DFT results

LAK gives GdAgGe (P$\bar{6}$2m) an atomic volume of 22 Å³/atom. Measurements on it find a volume of 20.92 Å³/atom (diffraction).
DD-r²SCANH with spin-orbit coupling gives zirconium nickel tin half-Heusler (at the r2SCAN geometry) a calculated direct band gap of 1.22 eV. When it is measured, the smallest direct gap is 1.0 eV (half-Heusler, single crystal, optical reflectivity with Kramers-Kronig analysis).
HLE17 gives α-calcium silicon nitride (at the r2SCAN geometry) a calculated energy gap of 4.2 eV. Measurements on it find an optical gap of 4.16 eV (orthorhombic, powder, diffuse reflection spectrum).
BLYP gives MgFe2O4 (Imma) a Fe spin magnetic moment m$_s$ of 3.45 μ_B. Measurements on MgFe2O4 (spinel, Fd-3m) find an ordered moment of 2.48 μB (for Fe, Fe3+ on octahedral B site, 14 mol% Mg on A sites, neutron diffraction).
HSE06 predicts that Heusler Ru2TiSn (Fm-3m) has a unit cell dimension a of 6.223 Å.
PBE0 gives sodium hexafluoroaluminate (Na$_3$AlF$_6$) (P2$_1$/c) (remark: of the electrons alone, at long wavelengths) a refractive index (RI) of 1.34 and a birefringence δ of 0.00155. In experiments on it, the refractive index is 1.35 (at 5000 nm) and the size of the birefringence is 0.001 (cryolite, single crystal, at 589 nm).
HSE06+D3 predicts that LiEuPSe$_4$ (Ama2) has a unit cell dimension a of 9.640 Å, a b of 9.724 Å and a cell length c of 7.206 Å. Measurements on it find a = 10.559, b = 10.415, c = 6.492 Å (crystal structure refinement, on the paper's own axes).
LDA gives B1 calcium oxide a bulk modulus B$_0$ of 129 GPa. In the lab, it shows a bulk modulus of 114.7 GPa (lime, 298 K, adiabatic, from single-crystal constants).
r²SCANh gives GaF3 (R-3c) (on the r2SCAN structure) a calculated direct band gap of 7.40 eV. Experimentally, it has a band gap of 9.8 eV.
vdW-DF-cx gives C (Fd-3m) a unit cell dimension a of 3.565 Å. Measurements on it find a = 3.566 Å (diamond).
vdW-DF3-opt2 gives lanthanum oxytelluride (La$_2$O$_2$Te) (I4/mmm) a formation energy from the elements of -3.2 eV atom⁻¹.
vdW-DF-cx gives Lu5Sn3 (P63/mcm) a unit cell dimension a of 8.657 Å and a cell length c of 6.282 Å.
revPBE gives CaTiSiO5 (C2/c) an elastic stiffness c33 of 227 GPa, an elastic stiffness c44 of 54.8 GPa and an elastic stiffness c66 of 69.9 GPa.
HSE06 gives monazite europium phosphate a formation energy from the elements of -2.9 eV atom⁻¹. Experimentally, it has a formation enthalpy of -1870 kJ/mol, or -3.231 eV/atom (powder, 298 K, oxide melt solution calorimetry).
B3LYP predicts that C15 LaIr$_2$ has a formation energy from the elements of -0.9 eV atom⁻¹.
r²SCANh gives Mn7SiO12 (I41/acd) a calculated energy gap of 1.3 eV.
MS2 predicts that CsCuZrS3 (Cmcm) has a unit cell dimension a of 3.771 Å, a b of 15.547 Å and a cell length c of 9.791 Å. When it is measured, a = 3.781 Å (single crystal, 293 K, single-crystal X-ray diffraction, on the paper's own axes).
HSEsol gives potassium trihydrogen selenite (KH$_3$Se$_2$O$_6$) (Pbcn) a formation energy from the elements of -1.1 eV atom⁻¹. Experimentally, KH3Se2O6 (Pbcn) has a formation enthalpy of -1329.1 kJ/mol, or -1.1479 eV/atom (polycrystal, 298.15 K, solution calorimetry).
BLYP gives hcp Y (P63/mmc) a total magnetic moment per atom of 0.0 μB/atom.
rev-vdW-DF2 predicts that Ba$_3$Bi$_2$TeO$_9$ (P$\bar{3}$c1) has an atomic volume of 17 Å³/atom. Experiment gives it a volume of 16.41 Å³/atom (diffraction).
r2SCAN predicts that LuRh$_2$ Laves phase has an E$_{coh}$ of 5.86 eV atom⁻¹.
SCAN gives chalcopyrite silver aluminum sulfide (I$\bar{4}$2d) an atomic volume of 21 Å³/atom. Measurements on it find a volume of 20.80 Å³/atom (diffraction).
HSEsol gives alpha-germanium monosulfide a calculated direct band gap of 1.59 eV. In the lab, GeS (Pnma) shows a smallest direct gap of 1.6 eV (single crystal, room-temperature absorption).
PBE gives trirutile nickel tantalate an atomic volume of 12 Å³/atom. Measurements on NiTa2O6 (P42/mnm) find a volume of 11.33 Å³/atom (diffraction).
rev-vdW-DF2 predicts that Ba$_3$GeS$_5$ (Pnma) has an atomic volume of 27 Å³/atom. In experiments on it, the volume is 27.49 Å³/atom (296 K, diffraction).
B3LYP gives V$_5$Ge$_3$ (I4/mcm) a unit cell dimension a of 9.784 Å and a cell length c of 4.897 Å. Experimentally, V5Ge3 (I4/mcm) has a = 9.55, c = 4.83 Å (W5Si3 type).
HSEsol predicts that B27 iron monoboride has a unit cell dimension a of 5.552 Å, a b of 2.944 Å and a cell length c of 4.168 Å. In experiments on it, a = 5.505 Å (powder XRD, on the paper's own axes).
rev-vdW-DF2 predicts that Ti$_2$AlN MAX phase has a unit cell dimension a of 2.980 Å and a cell length c of 13.578 Å. As measured, it has a = 2.991 Å (hexagonal H phase).
rev-vdW-DF2 gives MoPt2-type VPt$_2$ a total magnetic moment per atom of 0.0 μB/atom.
PBE0 gives EuTiO3 (Pm-3m) a Eu spin magnetic moment m$_s$ of 6.82 μ_B.
r2SCAN gives tetrahedrite Cu$_{12}$Sb$_4$S$_{13}$ an E$_{coh}$ of 3.60 eV atom⁻¹.
DD-r²SCANH with spin-orbit coupling predicts that demicheleite-(Cl) (bismuth sulfochloride) (structure from r2SCAN with the rVV10 vdW correction) has a calculated energy gap of 2.2 eV. In experiments on it, the band gap is 1.89 eV (SbSI type).